Computed values

HSE run on ordered In0.625Ga0.375As in R3m finished: computed VBM–CBM gap = 0.40 eV
Hartree-Fock run on Cs2Sn2Br5Cl in Pmc21 finished: computed VBM–CBM gap = 8.96 eV
MS-B86bl run on PbSb2Te4 in R-3m finished: computed VBM–CBM gap = 0.34 eV
HSE run on V4IrAu in P4/mmm finished: computed VBM–CBM gap = 0.00 eV
HSE run on PbGeAs2 in I-42d, in the CdGeAs2 lattice finished: computed VBM–CBM gap = 0.00 eV
WC run on Hf3PtCu2 in P4/mmm finished: computed VBM–CBM gap = 0.00 eV
HSE03 run on SrNiCuGa in R3m finished: computed VBM–CBM gap = 0.00 eV
WC run on rhombohedral perovskite potassium niobate, (11-20) biaxial strain, ε∥ = +2.4%, ε⊥ = 0 finished: computed VBM–CBM gap = 2.53 eV
HSE run on ordered Na0.5Li0.5AlTe2 in I-4 finished: computed VBM–CBM gap = 3.26 eV
HSE run on Ca2MgAsSb in Cmc2_1 finished: computed VBM–CBM gap = 1.67 eV
HSE run on CaHe2HfF6 in Fm-3m finished: computed VBM–CBM gap = 10.12 eV
M11-L run on Al7As4Sb3 in R3m, in the Al7P4Sb3 lattice finished: computed VBM–CBM gap = 1.44 eV [experiment: Al7As4Sb3 (alloy, F-43m): band gap 1.64 eV (film, photocurrent spectrum)]
r²SCAN+D3(BJ) run on ε-Bi2O3 in Pccn, -3% biaxial strain in the (100) plane finished: computed VBM–CBM gap = 2.50 eV [experiment: Bi2O3 (phase not stated): band gap 2.8 eV (n-type)]
GW (G0W0 from PBEsol) run on Fe2AlSi in P4/mmm, -2.4% (100) biaxial strain finished: computed VBM–CBM gap = 0.00 eV
HSE run on MgYAl in P63/mmc finished: computed VBM–CBM gap = 0.00 eV
HSE run on Ti3C2 in R3m finished: computed VBM–CBM gap = 0.00 eV
HSE run on Al4GeSb2Te in I-42m finished: computed VBM–CBM gap = 1.60 eV
HSE run on CoPt3 in I4/mmm finished: computed VBM–CBM gap = 0.00 eV
WC run on K4H2ClBr in P2/m finished: computed VBM–CBM gap = 3.47 eV
r²SCAN run on Sr3PdAs4 in Immm, (001) biaxial strain, ε∥ = +2.4%, ε⊥ = 0 finished: computed VBM–CBM gap = 0.00 eV
HSE run on BaInAlGe2 in P3m1 finished: computed VBM–CBM gap = 0.00 eV
GGA-PBEsol run on ordered Mg0.5Zn0.5CN2 in R-3m, SL with (m, n) = (1, 1) finished: computed VBM–CBM gap = 2.72 eV
HSE run on K3HCl2 in P-3m1, in the Rb3HCl2 lattice finished: computed VBM–CBM gap = 4.04 eV
r²SCAN run on cadmium indium sulfide (CdIn2S4) in I4/m finished: computed VBM–CBM gap = 1.82 eV [experiment: CdIn2S4 (spinel, Fd-3m): band gap 2.3 eV]